Relaxed structures from a DFT study of interstitial Ta in Y2O3 (Ia-3)

They can include metastable forms and reference structures, such as a clean host or a free molecule. Learned potentials proposed many of the starting structures, and made any amorphous part.

A periodic cell (O48TaY32, charge +3, atomic moments summing to 1.7 μB), relaxed in r2SCAN with forces of up to 0.40 eV/Å left:
81
Lattice="0 0 -10.6087 0 10.6087 0 10.6087 0 0" pbc="T T T"
Y 2.641 3.011 -10.605
O 6.814 3.915 -9.553
O 1.497 6.657 -9.564
O 3.754 1.417 -9.528
O 8.682 9.219 -9.53
O 6.41 7.139 -9.293
O 4.447 9.19 -9.262
Ta 6.565 9.363 -9.336
O 6.64 0.826 -9.183
O 9.57 1.465 -9.197
O 1.067 3.783 -9.228
O 9.245 6.315 -9.194
O 3.964 4.277 -9.11
O 1.354 9.511 -9.112
Y 5.296 2.654 -8.289
Y 10.605 7.891 -8.279
Y 2.301 5.267 -7.954
Y 7.649 5.294 -7.948
Y 2.994 10.601 -7.937
Y 8.478 0.135 -7.764
Y 0.064 2.669 -7.591
Y 5.171 7.798 -7.443
O 6.649 9.528 -7.116
O 1.409 1.015 -6.795
O 9.236 4.275 -6.826
O 4.285 1.458 -6.682
O 6.366 3.791 -6.703
O 3.861 6.223 -6.713
O 1.014 6.782 -6.697
O 9.582 9.138 -6.682
O 1.511 3.898 -6.342
O 6.762 6.653 -6.349
O 3.796 9.18 -6.337
O 9.239 1.439 -6.233
Y 2.671 2.287 -5.298
Y 7.974 2.995 -5.305
Y 5.306 5.235 -5.275
Y 0.023 5.263 -5.304
Y 2.624 7.555 -5.263
Y 7.991 8.242 -5.309
Y 0.062 10.588 -5.263
Y 5.291 10.592 -5.299
O 6.826 1.325 -4.306
O 9.116 6.655 -4.306
O 1.501 9.188 -4.254
O 3.824 3.885 -4.245
O 1.082 1.465 -3.918
O 9.595 3.773 -3.938
O 4.273 6.758 -3.916
O 6.38 9.08 -3.949
O 3.963 0.986 -3.799
O 6.706 4.219 -3.833
O 1.392 6.3 -3.818
O 9.239 9.525 -3.816
Y 5.332 2.652 -3.045
Y 0.028 7.913 -3.03
Y 8.342 5.211 -2.712
Y 3.004 5.263 -2.656
Y 2.277 10.565 -2.687
Y 7.642 10.588 -2.682
Y 0.022 2.615 -2.324
Y 5.296 7.9 -2.322
O 3.86 9.477 -1.571
O 9.248 0.998 -1.485
O 1.404 4.2 -1.508
O 6.72 6.29 -1.533
O 9.686 6.653 -1.479
O 6.409 1.527 -1.448
O 4.308 3.774 -1.361
O 1.005 9.068 -1.351
O 1.511 1.319 -1.011
O 9.135 3.868 -1.047
O 3.828 6.647 -1.029
O 6.727 9.201 -0.888
Y 4.986 0.284 -0.345
Y 8.122 7.397 -0.21
Y 0.024 0.005 -0.017
Y 7.99 2.287 -0.025
Y 0.058 5.226 -0.018
Y 5.305 5.269 -0.034
Y 2.632 8.251 -0.016

A periodic cell (O96TaY64, charge +3, atomic moments summing to 1.7 μB), relaxed in r2SCAN:
161
Lattice="-10.6087 -10.6087 0 -10.6087 0 -10.6087 0 -10.6087 -10.6087" pbc="T T T"
O -12.094 -11.98 -20.175
O -14.871 -14.429 -19.847
O -17.287 -16.945 -19.709
Y -13.607 -15.908 -18.57
Y -12.926 -10.601 -18.569
Y -15.922 -13.259 -18.23
Y -10.611 -7.956 -18.225
O -17.304 -14.861 -17.399
O -14.543 -11.654 -17.401
O -9.226 -9.563 -17.408
O -16.957 -19.727 -17.293
O -14.882 -17.41 -17.298
O -11.655 -12.094 -17.292
O -19.729 -17.285 -16.956
O -14.43 -14.536 -16.96
O -12.095 -9.219 -16.967
Y -13.271 -18.185 -15.9
Y -15.924 -15.908 -15.92
Y -18.563 -13.604 -15.913
Y -13.266 -12.918 -15.922
Y -15.917 -10.616 -15.913
Y -10.617 -10.6 -15.92
Y -5.328 -10.581 -15.911
Y -7.968 -8.289 -15.907
Y -10.602 -5.314 -15.903
O -14.427 -19.847 -14.906
O -17.412 -17.294 -14.862
O -12.099 -14.534 -14.892
O -9.116 -11.982 -14.867
O -14.401 -9.238 -14.879
O -11.637 -17.412 -14.539
O -16.959 -14.422 -14.529
O -14.856 -12.094 -14.479
O -9.562 -9.113 -14.53
O -11.654 -6.795 -14.541
O -14.54 -16.963 -14.426
O -19.846 -14.872 -14.423
O -9.226 -14.881 -14.423
O -11.992 -11.645 -14.415
O -6.677 -9.582 -14.436
Y -15.914 -18.565 -13.608
Y -10.591 -13.256 -13.648
Y -12.887 -15.966 -13.324
Y -18.232 -15.917 -13.269
Y -13.593 -10.595 -13.284
Y -8.307 -10.61 -13.262
Y -2.993 -10.606 -13.271
Y -12.922 -5.304 -13.259
Y -10.605 -18.576 -12.918
Y -15.931 -13.287 -12.927
Y -5.311 -13.258 -12.927
Y -10.608 -7.947 -12.928
O -17.355 -11.701 -12.179
O -11.982 -20.178 -12.105
O -9.222 -16.97 -12.112
O -14.508 -14.891 -12.135
O -11.54 -14.508 -12.076
O -6.702 -11.656 -12.105
O -11.992 -9.572 -12.089
O -9.23 -6.357 -12.107
O -20.183 -12.121 -11.977
O -9.616 -12.094 -11.975
O -14.826 -9.05 -12.043
O -4.259 -9.112 -11.999
O -6.329 -6.777 -11.979
O -11.663 -3.823 -11.995
O -12.096 -17.296 -11.659
O -3.821 -11.983 -11.679
O -17.398 -14.532 -11.644
O -6.805 -14.54 -11.649
O -9.141 -9.241 -11.628
O -12.108 -6.695 -11.649
O -14.503 -11.985 -11.477
Y -16.255 -10.282 -10.963
Y -13.112 -13.796 -10.812
Y -7.988 -18.177 -10.606
Y -10.563 -15.959 -10.62
Y -18.589 -12.928 -10.629
Y -7.975 -12.924 -10.611
Y -10.605 -10.575 -10.634
Y -5.312 -10.604 -10.613
Y 0 -10.603 -10.602
Y -13.24 -8.293 -10.627
Y -2.654 -8.289 -10.614
Y -7.955 -7.607 -10.609
Y -10.615 -5.299 -10.615
Y -5.327 -5.304 -10.633
Y -13.265 -2.988 -10.615
O -9.134 -14.53 -9.551
O -6.806 -9.219 -9.561
O -14.433 -6.748 -9.55
O -3.799 -6.593 -9.564
O -9.113 -3.921 -9.579
O -12.534 -11.97 -9.524
O -17.471 -9.171 -9.531
O -14.824 -14.068 -9.287
O -16.758 -11.996 -9.265
Ta -14.656 -11.831 -9.326
O -9.565 -17.398 -9.221
O -11.992 -14.867 -9.184
O -6.386 -12.098 -9.235
O -14.585 -9.769 -9.172
O -11.665 -9.113 -9.189
O -1.043 -9.107 -9.238
O -9.561 -6.798 -9.237
O -9.338 -11.659 -9.102
O -3.932 -9.536 -9.123
O -6.672 -6.311 -9.126
O -11.988 -4.259 -9.123
O -9.17 -1.058 -9.126
Y -10.624 -13.299 -8.273
Y -15.942 -7.929 -8.286
Y -5.305 -7.944 -8.297
Y -10.615 -2.648 -8.302
Y -7.627 -10.606 -7.958
Y -8.327 -5.312 -7.967
Y -8.299 -15.905 -7.946
Y -18.234 -10.584 -7.935
Y -2.972 -5.288 -7.938
Y -12.741 -10.434 -7.751
Y -10.56 -7.904 -7.586
Y -5.445 -2.779 -7.432
O -14.567 -11.648 -7.1
O -9.226 -9.563 -6.792
O -11.989 -6.335 -6.801
O -1.383 -6.315 -6.819
O -9.597 -14.403 -6.687
O -11.648 -12.048 -6.683
O -6.343 -9.114 -6.679
O -4.248 -6.779 -6.693
O -6.749 -4.359 -6.73
O -9.577 -3.811 -6.689
O -6.808 -11.981 -6.346
O -9.107 -6.683 -6.342
O -3.851 -3.916 -6.349
O -6.82 -1.398 -6.345
O -12.005 -9.146 -6.216
Y -13.234 -12.937 -5.302
Y -10.555 -10.603 -5.252
Y -7.943 -8.299 -5.303
Y -2.643 -7.613 -5.317
Y -10.609 -5.3 -5.315
Y -5.309 -5.342 -5.271
Y -8.001 -3.02 -5.27
O -9.122 -12.002 -4.257
O -6.797 -6.687 -4.254
O -1.51 -3.922 -4.283
O -4.258 -1.502 -4.008
O -9.546 -9.11 -3.92
O -6.348 -3.814 -3.927
O -11.989 -11.664 -3.821
O -6.668 -9.572 -3.777
O -3.913 -6.344 -3.826
Y -10.617 -13.275 -2.989
Y -5.293 -7.921 -3.043
Y -8.344 -10.616 -2.685
Y -7.611 -5.306 -2.649
O -3.935 -4.263 -1.502
O -6.338 -6.828 -1.37
O -9.084 -9.243 -1.036
Y -5.3 -5.304 -0.006

A periodic cell (O48TaY32, charge +2, atomic moments summing to 2.6 μB), relaxed in r2SCAN with forces of up to 0.27 eV/Å left:
81
Lattice="0 0 -10.6087 0 10.6087 0 10.6087 0 0" pbc="T T T"
Y 2.631 2.963 -10.602
O 1.391 6.745 -9.673
O 3.854 1.356 -9.582
O 6.822 3.885 -9.6
O 9.107 9.215 -9.588
O 6.759 0.922 -9.222
O 9.598 1.489 -9.231
O 1.031 3.84 -9.241
O 6.326 6.771 -9.243
O 4.251 9.1 -9.23
O 9.206 6.329 -9.13
O 1.38 9.585 -9.109
O 3.969 4.227 -8.873
Y 5.455 2.502 -8.471
Y 10.558 7.979 -8.334
Y 2.14 5.441 -8.094
Y 7.612 5.295 -7.985
Y 2.978 10.604 -7.98
Y 8.315 10.585 -7.97
Y 0.01 2.616 -7.634
Y 5.299 7.95 -7.632
O 1.37 1.015 -6.757
O 9.246 4.226 -6.813
O 6.655 9.58 -6.821
O 6.221 3.864 -6.675
O 3.937 6.205 -6.731
O 1.012 6.811 -6.712
O 9.544 9.105 -6.7
O 4.241 1.723 -6.643
Ta 4.011 3.996 -6.6
O 9.114 1.366 -6.359
O 1.738 3.954 -6.37
O 6.858 6.729 -6.405
O 3.798 9.232 -6.369
Y 7.965 2.964 -5.312
Y 10.607 5.292 -5.304
Y 2.626 7.598 -5.302
Y 7.969 8.317 -5.318
Y 5.307 10.592 -5.304
Y 10.566 10.552 -5.301
Y 2.516 2.125 -5.155
Y 5.604 5.589 -5.008
O 3.878 3.922 -4.391
O 6.784 1.354 -4.285
O 9.106 6.643 -4.298
O 1.479 9.192 -4.268
O 9.594 3.777 -3.956
O 6.314 9.092 -3.954
O 0.936 1.376 -3.852
O 4.207 6.845 -3.868
O 3.9 0.996 -3.786
O 6.744 4.191 -3.752
O 1.369 6.312 -3.826
O 9.213 9.524 -3.815
Y 5.309 2.612 -2.998
Y 10.595 7.929 -3
Y 7.612 10.581 -2.668
Y 2.979 5.285 -2.646
Y 8.332 5.279 -2.641
Y 2.276 10.544 -2.618
Y 10.599 2.627 -2.296
Y 5.293 7.956 -2.28
O 9.229 1.01 -1.504
O 1.381 4.237 -1.497
O 6.658 6.3 -1.506
O 3.91 9.531 -1.492
O 6.344 1.466 -1.405
O 4.241 3.784 -1.365
O 9.538 6.782 -1.397
O 1.024 9.091 -1.382
O 9.119 3.897 -1.065
O 6.795 9.2 -1.074
O 1.502 1.365 -1.012
O 3.791 6.641 -1.017
Y 7.993 2.262 -0.053
Y 5.308 5.293 -0.005
Y 10.566 5.296 -0.044
Y 7.943 7.598 -0.016
Y 2.641 8.3 -0.011
Y 5.309 10.552 -0.045
Y 10.599 10.585 -0.012
